According to LDA, a (11-20)-oriented trigonal ordered Ge0.25Si0.75 surface in P3m1 (film thickness: 5.8 Å, termination: H) has an electron affinity of 3.25 eV.

According to PET-OMAD-S (machine-learned potential), a (10-10)-oriented hexagonal LiAuSn surface in P63/mmc (t_film = 16.4 Å) has a surface energy of 1.06 J/m^2.

According to PBE, a (100)-oriented gamma-CuTi-type TiAg surface (t_film = 10.2 Å) has a surface energy of 1.59 J/m^2.

According to r2SCAN, monoclinic Bi2Sb2S3TeSe2 in Cm has a CBM effective mass of 0.18 m_0.

At the PBE+rVV10L+U level, Cr substituting for Mo in WMoS2Te2 in P-6m2 (under -1.6% of biaxial strain in the (0001) plane (on the ordered crystal's own axes), 1 in 4) (remark: doubtful: the moment doesn't fit the electron count, so bands are partly filled on this k-mesh) shows a net μ_spin per cell of 0.591 μB and a highest spin magnetic moment among all atomic sites of 2.588 μB.

At the r2SCAN level, trigonal HfTi2N3 in P-3m1 shows a near-Fermi-level density of states (DOS, window half-width ≈ 0.4 eV) of 0.360 states/eV per atom.

At the LDA level, substitutional antimony on the selenium site (SbSe) (site 1 of 2) in orthorhombic Al2Se2ClBr in Pmm2 (6.25% Sb-doped, at a (001) biaxial strain of -1.2% (ordered structure's axes)) (remark: doubtful) shows a theoretical largest energy gap near the Fermi level of 0.546 eV.

At the PBEsol level, a neutral vacant antimony site (VSb) in cubic NaFe4Sb12 in Im-3 (34-site supercell, all Δμ = 0 relative to the elemental phases) shows a formation enthalpy of 2.43 eV.

At the PET-MAD-S 1.6 (machine-learned potential) level, monoclinic Ag10P2S8I3Cl in Cm shows an atomic volume of 23.3 Å³/atom.

According to HSE06@PBE, a sheet of 4H-SnS2 in P63mc (4 layers) (remark: doubtful) has an electron affinity of 5.13 eV. Experiment gives SnS2 (P-3m1) an electron affinity of 4.2 eV.

According to RPBE, a (100)-oriented orthorhombic PtNiGeSi surface in Pmn21 (t_film = 3.5 Å) has a theoretical bandgap of 0.00 eV.

At the PET-MAD-S 1.6+D3(BJ) (machine-learned potential) level, monoclinic indium(III) bromide in C2/m shows an atomic volume of 31.1 Å³/atom. As measured, it has a volume of 30.33 Å³/atom (diffraction).

According to r2SCAN, a neutral vacant germanium site (VGe) (site 1 of 4) in monoclinic GeSi2 in Cm (36-atom cell, Ge-rich growth conditions) (remark: doubtful: it includes the strain energy of another functional's geometry) has a formation enthalpy of 3.73 eV.

According to PBEsol, a (010)-oriented monoclinic Cu3AlIn2O6 surface in C2/m (t_film = 14.2 Å) has an electron affinity of 3.81 eV.

At the PBE level, orthorhombic ordered Hf0.5Ti0.5Si in Pmc21 shows a near-Fermi-level density of states (DOS, window half-width ≈ 0.2 eV) of 0.284 states/eV per atom.

According to PBE, neutral antisite titanium on the tantalum sublattice (TiTa) in orthorhombic TiTaSiGe in Pmm2 (32-site supercell, all Δμ = 0 relative to the elemental phases) (remark: doubtful: it includes the strain energy of another functional's geometry) has a formation enthalpy of -0.68 eV.